| compound | space group | system | functional | remark | result | experiment |
|---|---|---|---|---|---|---|
| orthorhombic NbP₂O₆ | Pbca | - | SevenNet-l3i5 (machine-learned potential) | - | mean atomic volume 13.6 A^3/atom | - |
| delafossite PtCoO₂ | - | - | PET-OMAD-S (machine-learned potential) | - | mean atomic volume 10.1 A^3/atom | - |
| Pt2Si | P-62m | +2.4% biaxial strain in the (0001) plane | PW91 | - | calculated band-gap energy 0.00 eV | - |
| Ba2Si | Fm-3m | - | r²SCAN | - | arithmetic mean of the Voigt and Reuss shear moduli 11.87 GPa; polycrystalline Young's modulus (Hill) 30.32 GPa; elastic stiffness c11 50.90 GPa; elastic stiffness c12 8.53 GPa; elastic stiffness c44 7.89 GPa | - |
| tetragonal MnPtNi₆ | P4/mmm | - | SevenNet-l3i5 (machine-learned potential) | - | compression modulus 190 GPa | - |
| orthorhombic FePtPdNi | Pmmm | under biaxial strain of +2.4% in the (010) plane | PET-OMat-S (machine-learned potential) | - | E(ε) − E(0) 9.945 meV/atom; average in-plane stress (tensile positive) 4.673 GPa | - |
| orthorhombic CoNi₄Si₁₀ | Immm | under biaxial strain of +2.4% in the (001) plane | PET-OMat-S (machine-learned potential) | - | mean atomic volume 13.5 A^3/atom | - |
| NbMoCo10 | R-3 | - | GGA-PBEsol | - | formation energy from the elements 0.04 eV atom⁻¹ | - |
| cubic AsSe | Fm3̄m | keeping the AsTe lattice | GGA-PBE | doubtful | electronic density of states near the Fermi level (within about 0.2 eV) 0.790 states/eV per atom; Fermi velocity averaged over the Fermi surface 10.96 10⁵ m/s | - |
| tetragonal CuCo₃ | P4/mmm | - | MACE-MPA-0 (machine-learned potential) | - | compression modulus 178 GPa | - |
| hexagonal Y₃Ni₁₃B₂ | P6/mmm | at 1.5 GPa | GGA-PBEsol | - | calculated band-gap energy 0.00 eV | - |
| MgZn4O5 | I-4 | -2% biaxial strain in the (001) plane | rigid-ion Morse (force field) | - | mean atomic volume 11.6 A^3/atom | - |
| trigonal BeZn₃S₄ | P3m1 | under biaxial strain of -2% in the (112̄0) plane | GGA-PBEsol | - | calculated lowest direct bandgap 2.663 eV | - |
| NiAs-type RhBi | - | - | r²SCAN | doubtful: differences from other cells or methods may come from unequal k-meshes, smearings or other settings | lowest Γ-point phonon frequency excluding acoustic modes (imaginary reported as negative) 99.36 cm⁻¹ | - |
| CdBr2 | - | sheet, +0.75% biaxial strain in its plane | DFT-LDA | - | calculated lowest direct bandgap 2.987 eV | - |
| rhombohedral Ta₂WCo₉ | R3m | uniaxially strained by -0.75% along [0001] | vdW-DF-cx | - | electronic density of states near the Fermi level (within about 0.4 eV) 0.982 states/eV per atom; E(ε) − E(0) 0.956 meV/atom; tension-positive uniaxial stress -3.590 GPa | - |
| SnGeBi2Te5 | P1 | P1 order with 56% unlike pairs | PW91 | - | mean atomic volume 34.7 A^3/atom | - |
| cubic TiAl₁₂ | Im3̄ | - | GGA-PBE | - | mean atomic volume 17.2 A^3/atom | - |
| cinnabar-type CdTe | P3121 | +1.5% biaxial strain in the (10-10) plane | CHGNet 0.3.0 (machine-learned potential) | - | mean atomic volume 32.7 A^3/atom | unstrained CdTe (F-43m): volume 34.01 Å³/atom (diffraction) |
| orthorhombic Ga₃PBiSb | Imm2 | - | RPBE | doubtful | electronic density of states near the Fermi level (within about 0.2 eV) 0.039 states/eV per atom | - |
| inverse spinel MgGa2O4 | Imma | -2.4% uniaxial strain along [010] | HSE06@PBE | - | calculated lowest direct bandgap 4.569 eV | - |
| orthorhombic Pd₂InAl₃ | Fmm2 | - | MACE-MPA-0 (machine-learned potential) | - | lowest Γ-point phonon frequency excluding acoustic modes (imaginary reported as negative) 81.06 cm⁻¹ | - |
| cubic Na₂TaNbO₆ | Fm3̄m | uniaxially strained by -1% along [110] | GGA-PBEsol | - | mean atomic volume 12.2 A^3/atom | - |
| HfZrSi3 | Cc | -2.4% biaxial strain in the (001) plane | r²SCAN | - | unit cell dimension a 5.365 Å; b-axis length 12.97 Å; cell length c 5.263 Å; ρ_calc 7.354 g/cm3; mean NN distance 2.564 Å; minimum first-shell distance around Si 2.420 Å | - |